First-principles data

Calculations on CuInSeS in Cc with DFT (r2SCAN) yield an isotropic shear modulus μ (Hill approximation) of 25.39 GPa, an E_Hill of 67.62 GPa, a formation energy referenced to the I-42d phases of CuInSe2 and CuInS2 of 1.993 meV per atom, a Poisson's ratio (Voigt–Reuss–Hill average) of 0.332, a longitudinal sound speed in the polycrystalline material of 4.377 km/s and a speed of sound (shear waves, polycrystal) of 2.196 km/s.
Measurements on BP (F-43m) find a band gap of 2.2 eV (powder, optical spectroscopy). With PBEsol+D3, we obtain for wurtzite BP a calculated energy gap of 0.83 eV.
Calculations on Pb_Y in tetragonal Si2Y (substituted fraction x = 1/10) with DFT (r2SCAN) (remark: doubtful: it includes the strain energy of another functional's geometry) yield a substitution energy E_sub of 3.88 eV.
Calculations on Sn_Ge^{×} (site 2 of 6) in Ge3Sn2 in Cm (supercell of 30 atoms) with hybrid DFT (HSE06) yield an average DOS within approximately ±0.4 eV of the Fermi level of 0.032 states/eV per atom.
Calculations on Ni3RhSi2(010) surface in Pmc21 (20.7 Å thick layer) with DFT-PBEsol yield a vacuum work function of 4.73 eV.
Calculations on V_In^{×} in Ba2In2O5 in C2/c (supercell of 36 atoms) with DFT-PBEsol yield a total spin moment ms of the cell of 3 μ_B and a maximum spin magnetic moment on a single atom of 0.614 μ_B.
With DFT (r2SCAN), we obtain for CdCu2S2Se2Si in P1 a lattice parameter a of 5.593 Å, a unit cell dimension b of 5.602 Å, a cell length c of 6.563 Å, a mass density of 4.914 g/cm³, an average nearest-neighbor distance of 2.273 Å and a mean separation ⟨d⟩ between cadmium and its 4 closest neighbors of 2.609 Å.
Calculations on Al2AuMg8 in Immm with rev-vdW-DF2 (remark: doubtful: it includes the strain energy of another functional's geometry) yield a ΔEf of -0.13 eV/atom.
With BEEF-vdW, we obtain for Bi_Ge in Ge2Mg6Sr in P4/mmm (substituted fraction x = 1/8) an average DOS within approximately ±0.4 eV of the Fermi level of 0.355 states/eV per atom.
Calculations on a (10-10)-cut slab of Co3Nb2Sn (slab thickness of about 9 Å, indexed in the ordered cell, Co atoms nearest the surface replaced with Rh) with BEEF-vdW yield a calculated energy gap of 0.00 eV.
With DFT-PBEsol, we obtain for Mn_Bi (5-fold site) in Ag4Ba2Bi3Sb in C222 (substituted fraction x = 1/9) (remark: doubtful) a substitution energy E_sub of 2.36 eV.
Calculations on Vac_O^{×} (site 8 of 10) in NbO10TaV2 in P1 (supercell of 28 atoms) with hybrid DFT (HSE06) yield a mean radial shift ⟨Δr⟩ of the defect's first neighbours (negative if inward) of -0.057 Å and a largest host-atom relaxation distance of 2.517 Å.